First-principles data

[r²SCAN+D3(BJ)] TiP2O6F2 (P-3): volume per atom = 12.8 Å³ per atom
[PBEsol] Nb3W4 (R-3m): volume per atom = 16.3 Å³ per atom
[HSE06] MgAgCl3 (R-3): volume per atom = 22.8 Å³ per atom
[r2SCAN] rhombohedral barium bismuth oxide: volume per atom = 16.6 Å³ per atom; vs experiment: volume = 16.58 Å³/atom (diffraction)